Within GFN1-xTB (tight binding), rutile TiO2 [P42/mnm] (+0.5% biaxial strain in the (001) plane) is found to have a strain energy per atom of 0.332 meV atom⁻¹ and a mean in-plane stress (negative in compression) of 1.137 GPa.
Within DFT (PBE), Y2Sc3AlN6 [Cm] is found to have a mass per unit volume of 4.806 g/cm³, a nearest-neighbor distance averaged over all atoms of 2.210 Å, a unit-cell edge length a of 16.83 Å, a b-axis lattice constant of 3.234 Å, a cell length c of 5.670 Å and a lattice angle β of the conventional cell of 108.4 °.
GaIMgSe2 [P2/m, monoclinic] was studied in DFT (PBEsol), where its mean Ga-site bond distance (CN = 4) equals 2.507 Å.
Experiment gives InS (orthorhombic, Pnnm) an electron mass of 0.4 m_e. InS [P6_3/mmc, hexagonal] was studied in r2SCAN+rVV10+SOC, where its conduction-band effective mass equals 0.17 m_e.
Experimentally, unstrained Al2O3 (α (sapphire), R-3c) has a band gap of 8.8 eV. Al2O3 [R-3, rhombohedral] (+0.8% biaxial strain in the (0001) plane) was studied in DFT (PBEsol), where its calculated minimum vertical band gap equals 5.531 eV.
Within DFT (PBE), O6Pb2SnZr [Amm2, orthorhombic] (-2.25% biaxial strain in the (100) plane, other dimensions held) is found to have a conduction-band effective mass of 0.29 m_e.
Within PET-OMat-S (machine-learned potential), GeHf5N8 [R-3m] is found to have an incompressibility of 203 GPa.
Within DFT (r2SCAN), AsLiNa2O4 [P-6m2, hexagonal] (remark: doubtful: it includes the strain energy of another functional's geometry) is found to have an enthalpy of formation of -1.43 eV atom⁻¹.
Within MACE-MPA-0 (machine-learned potential), AsBPSb [R3m, rhombohedral] is found to have a second-order elastic constant C11 of 104.4 GPa, a second-order elastic constant C12 of 42.59 GPa, a second-order elastic constant C13 of 22.73 GPa, a second-order elastic constant C33 of 81.48 GPa and a second-order elastic constant C44 of -2.26 GPa.
When GeO2 (P42/mnm) is measured, the volume is 9.20 Å³/atom (diffraction). Within DFT (LDA), GeO2 [P6_3/mmc, hexagonal] is found to have a volume of 21.0 Å3/atom.
Measurements on In (I4/mmm) find a bulk modulus of 42 GPa. In [P6_3/mmc, hexagonal] (started as P63/mmc) was studied in DFT (LDA), where its incompressibility equals 50 GPa.
Mg5HgSe2Te4 [P3m1] was studied in DFT (PBEsol), where its enthalpy of formation equals -0.81 eV atom⁻¹.
Experimentally, CuAl0.5Ga0.5O2 (alloy, R-3m) has a band gap of 2.84 eV (optical absorption). AlCu2GaO4 [P-3m1, trigonal] was studied in B3LYP, where its calculated E_gap equals 3.31 eV.
Within HSE06@PBE, Ga2LaO6Y [P4/mmm, tetragonal] (remark: doubtful: the pseudopotential, basis or grid may have caused an error) is found to have a calculated minimum vertical band gap of 4.960 eV.
Ti2V2Si3Pd [Pm] (+1% uniaxial strain along [001]) was studied in DFT (r2SCAN), where its volume equals 14.6 Å3/atom.
Within DFT (PBEsol), PbSc2ZrO6 [R32] is found to have a conduction-band effective mass of 0.76 m_e.